DFT results

At the LDA level, the silicon (111) surface strained by +2.5% with hydrogen on two-thirds of its sites and bromine on the rest shows an E_graft of -0.261 eV per site, an ionization energy I of 5.12 eV and an electron affinity χ of 4.81 eV.

According to DFT-PBE, a (331) slab of SnAuLi2 in F-43m has a specific surface energy of 0.7 J m-2.

According to PBEsol, Ru: the Ru(0001) surface with 4 Cl added, structure 53eeb2 has an energy relative to the starting structure of -3.25 eV.

According to DFT-r2SCAN, TaCaNa3O5 in P-1 has a magnetization M of 0.0 μ_B/atom.

According to r²SCAN+rVV10, a (311) slab of PbPtLi2 in F-43m has a specific surface energy of 1.0 J m-2.

According to r²SCAN+rVV10, Na2DyCl5 in P21/c has a V/N of 26 Å³/atom.

At the BEEF-vdW level, Ga5CoHf in P4/mmm shows a mass per unit volume of 8.46 g/cm^3 and an electronic density of states at the Fermi level N(E_F) of 0.36 per eV per atom.

According to r²SCAN+D4, ZnTeO3 in R-3 has a V/N of 15 Å³/atom. Experiment gives ZnTeO3 (Pbca) a volume of 14.46 Å³/atom (diffraction).

According to r²SCAN+rVV10, InAuSr in Pnma has a magnetization M of 0.0 μ_B/atom.

At the r²SCAN+rVV10 level, Zn3P2O8 in P1 shows a mass per unit volume of 4.52 g/cm^3 and a cohesive energy per atom of 4.85 eV per atom. In the lab, Zn3P2O8 (monoclinic) shows a density of 4 g/cm³ (288 K).

At the DFT-HSE06 level, Mg2Li3SbTe2 in R3m shows a theoretical direct band gap of 2.41 eV.

At the DFT-r2SCAN level, ordered UNBr0.5Cl0.5 in P4mm (remark: the magnetic order is undecided) shows a magnetization M of 0.7 μ_B/atom.

According to DFT-r2SCAN, GaScRa2O5 in P-6m2 has a mass per unit volume of 6.85 g/cm^3, an energy above the convex hull of competing phases of 21 meV atom⁻¹ and a cohesive energy per atom of 5.60 eV per atom.

According to DFT-r2SCAN, Mg2CdF6 in P-31m has a formation energy from the elements of -3.4 eV per atom.

At the DFT-r2SCAN level, Bi2NiEr in P4/nmm shows a mass per unit volume of 11.35 g/cm^3, an energy above the convex hull of competing phases of 105 meV atom⁻¹ and an electronic density of states at the Fermi level N(E_F) of 0.55 per eV per atom.

According to r²SCAN+rVV10, a (001) slab of SrBaSb in I4/mmm has a workfunction of 1.6 eV.